Computed values

1. Ag9Cu in P4/mmm: hybrid DFT (HSE06) calculated bandgap energy 0.00 eV
2. BrCaCl₅MgTl₂ in P1, at 3 GPa: DFT-PBEsol length of lattice vector a 6.830 Å, b lattice parameter 6.830 Å, lattice parameter c 7.156 Å, theoretical density 4.922 g/cc, average distance from each atom to its closest neighbor 2.608 Å, distance from calcium to the closest atom in its first coordination shell 2.609 Å
3. SrAuSi in P-6m2: DFT (r2SCAN) length of lattice vector a 4.283 Å, lattice parameter c 4.634 Å, theoretical density 7.053 g/cc, average distance from each atom to its closest neighbor 2.778 Å
4. AsIn₄NSb₂ in Cm: DFT (LDA) volume per atom 26.6 Å^3/atom
5. platinum, +1% uniaxial strain along [001]: DFT-PBEsol electronic DOS in a window of about ±0.2 eV centered on the Fermi energy 1.773 states/eV per atom, average vF 4.348 10⁵ m/s, polarization-averaged intraband plasma energy 8.860 eV, ωp (basal plane) 8.867 eV, intraband plasma frequency ωp (E ∥ c) 8.848 eV, direction-averaged resistivity scaling figure of merit (ρ0λ) 3.454 10⁻¹⁶ Ω m²; vs observed: unstrained Pt (Fm-3m): plasma energy = 6.6 eV (300 K, infrared Drude fit), plasma energy = 5.1 eV
6. B₄V₃ in Immm: hybrid DFT (HSE06) ΔHf -0.94 eV/atom; vs observed: formation enthalpy = -486.6 kJ/mol (298 K)
7. Cd3In3P3Se2S in Cm: DFT-PBEsol (remark: without LO-TO splitting) highest Γ-point phonon frequency 339 cm-1
8. AlAs₄B₂In in Pmm2: PET-OMat-S (machine-learned potential) lowest ω_opt(Γ) (< 0 if imaginary) 67.87 cm-1, mean phonon thermal conductivity κph at a temperature of 300 K 16.44 W/m-K, mean phonon thermal conductivity κph at 300 K, excluding phonon-isotope scattering 16.70 W/m-K
9. Au₂BaMgZn in I4̄m2: DFT (r2SCAN) intrinsic resistivity at 300 K 18.7 uOhm cm
10. NbRuTa₂ in Fm3̄m: LDA+SOC electronic DOS in a window of about ±0.2 eV centered on the Fermi energy 0.620 states/eV per atom, average vF 4.901 10⁵ m/s
11. Hf3ZrV4Sn4 in Amm2: DFT (r2SCAN) ΔHf -0.26 eV/atom
12. Cu₃Sn in P6₃/mmc, +3% biaxial strain in the (11-20) plane: DFT (r2SCAN) volume per atom 14.4 Å^3/atom; vs observed: unstrained Cu3Sn (Cmcm): volume = 14.29 Å³/atom (293 K, diffraction)
13. Nb₂Pt in I4/mcm: DFT-PBEsol ΔHf -0.40 eV/atom
14. CsNbCl6 in R-3, at 6 GPa: PET-MAD-S 1.6 (machine-learned potential) (remark: without LO-TO splitting) highest Γ-point phonon frequency 387 cm-1
15. Cd₃Hg₂S₃Te₂ in R3m: DFT (r2SCAN) theoretical density 6.176 g/cc, average distance from each atom to its closest neighbor 2.605 Å, length of lattice vector a 4.354 Å, lattice parameter c 53.54 Å, average Hg-site bond length (4 nearest neighbors) 2.700 Å
16. AsCdP₃Sn₂Zn in P1, +2% biaxial strain in the (001) plane: hybrid DFT (HSE06) volume per atom 25.2 Å^3/atom
17. CoLuSi in P4/nmm: WC electronic DOS in a window of about ±0.2 eV centered on the Fermi energy 0.755 states/eV per atom
18. Ti2CoRuPt2Al2 in C222: DFT-PBEsol polycrystalline Poisson's ratio ν (Hill average) 0.339, longitudinal sound velocity vl (polycrystalline) 5.456 km s⁻¹, transverse elastic wave velocity in the polycrystal 2.691 km s⁻¹, ΘD (elastic) 374.5 K
19. AlC₂Ta in P4/mmm: HISS+SOC electronic DOS in a window of about ±0.2 eV centered on the Fermi energy 0.114 states/eV per atom
20. CGeSi₆ in R3m, at 5 GPa: SevenNet-0 (machine-learned potential) lowest ω_opt(Γ) (< 0 if imaginary) 80.14 cm-1
21. IrZn₆ in Fm3̄m: HISS electronic DOS in a window of about ±0.2 eV centered on the Fermi energy 0.210 states/eV per atom
22. O₁₂PbSr₄Zr₃ in P1̄: DFT-PBEsol transverse elastic wave velocity in the polycrystal 3.584 km s⁻¹, ΘD (elastic) 494.5 K
23. CrMoNi₈ in P4/m: AM05 volume per atom 10.8 Å^3/atom
24. Bi₂NaRbS₄ in C2: DFT (r2SCAN) ΔHf -0.84 eV/atom
25. TiSiC2 in P-4m2, +2.4% uniaxial strain along [100]: PET-OMAD-S (machine-learned potential) volume per atom 11.8 Å^3/atom
26. cuprous oxide in Pn3̄m, +3% uniaxial strain along [110]: DFT-PBEsol volume per atom 12.5 Å^3/atom; vs observed: unstrained Cu2O (Pn-3m): volume = 12.96 Å³/atom (diffraction)
27. AlGe₂InLa in P3m1: PET-OMAD-S (machine-learned potential) c44 37.02 GPa, polycrystalline Poisson's ratio ν (Hill average) 0.316, longitudinal sound velocity vl (polycrystalline) 4.057 km s⁻¹, transverse elastic wave velocity in the polycrystal 2.106 km s⁻¹, ΘD (elastic) 244.2 K
28. Ba4PtP in P2/m, +0.5% biaxial strain in the (010) plane: hybrid DFT (HSE06) electronic DOS in a window of about ±0.2 eV centered on the Fermi energy 0.526 states/eV per atom
29. MgSe2 in I4/mcm: hybrid DFT (HSE06) calculated bandgap energy 0.48 eV
30. GeHfIrLi in F4̄3m: DFT (LDA) electron band mass 0.42 m_e
31. Zr2AuCu in Cmmm: HSE03 lowest ω_opt(Γ) (< 0 if imaginary) 71.76 cm-1
32. Mg₂O₃Zn in Immm, at 4 GPa: PET-OMat-S (machine-learned potential) mean phonon thermal conductivity κph at a temperature of 300 K 16.34 W/m-K, mean phonon thermal conductivity κph at 300 K, excluding phonon-isotope scattering 16.74 W/m-K